* gallium(II) sulfide (GaS) (space group P6$_3$mc, hexagonal): PBEsol+D3 calculated band gap 1.44 eV; vs measured: GaS (layered hexagonal, P63/mmc): band gap = 2.52 eV (photoconductivity spectroscopy)
* CV$_2$, (10-10) film, ~10 Å thick, outermost V replaced by W: PBEsol calculated band gap 0.00 eV
* HfZrC2 (space group R-3m), (11-20) surface, 8.3 Å film: LDA calculated band gap 0.00 eV
* LaGa$_6$ (space group P4/nbm, tetragonal): LDA calculated band gap 0.00 eV
* lithium bismuthate (LiBiO$_3$) (space group R-3c, rhombohedral), (11-20) slab, 8.2 Å thin film: PBEsol (remark: doubtful: the gap is so narrow that the bands may be crossed or inverted) calculated band gap 0.06 eV; vs measured: bulk LiBiO3 (Pccn): optical gap = 1.7 eV (diffuse reflectance)
* Sn2S3Se (space group Pm), sheet, 1 layer: HSE06 calculated band gap 1.82 eV
* Tl$_3$AsSeS$_2$ (space group Cm, monoclinic): HSE06@PBE calculated band gap 1.49 eV
* YInSc$_2$Al$_2$N$_6$ (space group C2, monoclinic): r2SCAN calculated band gap 1.95 eV
* CoCdAs (space group P4/nmm), (100) surface, 10.0 Å film: PBE calculated band gap 0.00 eV
* HgCdSe$_2$ (space group P3m1, trigonal): r2SCAN (remark: doubtful: the gap is so narrow that the bands may be crossed or inverted) calculated band gap 0.11 eV
* zinc-blende aluminum antimonide: PBE0 calculated band gap 2.59 eV; vs measured: band gap = 1.6 eV (sphalerite, 298 K)
* SnSiGe2 (space group P3m1): PBE calculated band gap 0.00 eV
* HZO (HfZrO$_4$) (space group P2$_1$/m, monoclinic): LDA calculated band gap 4.06 eV
* cristobalite-type germanium dioxide (space group P4$_1$2$_1$2, tetragonal), (001) slab, 9.1 Å thin film: HSE06@PBE calculated band gap 3.68 eV; vs measured: bulk GeO2 (rutile, P42/mnm): band gap = 4.6 eV
* Cd2Sn2As3P (space group C2): HSE06 calculated band gap 0.32 eV
* VMn$_3$O$_8$ (space group R-3m, rhombohedral): PBE calculated band gap 0.00 eV
* AlGa3B2P6 (space group Pm): HSE06@PBE calculated band gap 1.59 eV
* GeSb$_2$S$_2$Te$_2$ (space group R3m, rhombohedral): HSE06 calculated band gap 0.63 eV
* Pt$_4$Al$_3$Ge (space group R3, rhombohedral): PW91 calculated band gap 0.00 eV
* Al5P2As2Sb (space group Imm2), (010) surface, 6.0 Å film: HSE06 calculated band gap 0.39 eV
* 2H-SnS2 (space group P-3m1): optB88-vdW calculated band gap 0.94 eV; vs measured: band gap = 2.25 eV (2H polytype, hexagonal layered, single crystal, 300 K, FTIR optical absorption)
* RuCoSi$_2$ (space group P4/mmm, tetragonal), (110) slab, 8.1 Å thin film: PBEsol calculated band gap 0.00 eV
* W$_2$MoSi$_6$ (space group C222, orthorhombic): HSEsol calculated band gap 0.32 eV
* HgZnS2 (space group R3m): HSE06@PBE calculated band gap 1.34 eV
* PtSSe (space group P21/m), sheet, 2 layers: r2SCAN+D3(BJ) calculated band gap 0.93 eV
* AgCu$_3$O$_2$ (space group R-3m, rhombohedral), (0001) slab, 6.2 Å thin film: LDA calculated band gap 0.96 eV
* Ga3PAsSb (space group P3m1), (11-20) surface, 6.1 Å film: HSE06 calculated band gap 0.77 eV
* chalcopyrite copper gallium diselenide, (110) slab, 7.8 Å thin film: r2SCAN calculated band gap 1.49 eV; vs measured: bulk CuGaSe2 (I-42d): band gap = 1.63 eV
* alpha-copper indium diselenide, (110) slab, 6.1 Å thin film: LDA calculated band gap 0.72 eV; vs measured: bulk CuInSe2 (chalcopyrite, I-42d): band gap = 1.0 eV (direct)
* Y$_6$Cd$_2$AlGaS$_{14}$ (space group P3, trigonal): HSE06 calculated band gap 3.18 eV
* SnHgSeTe (space group R3m, rhombohedral), sheet, 4-layer-thick film: LDA calculated band gap 0.00 eV
* MoRu2Al (space group Fm-3m), (110) surface, 8.6 Å film: PBEsol calculated band gap 0.00 eV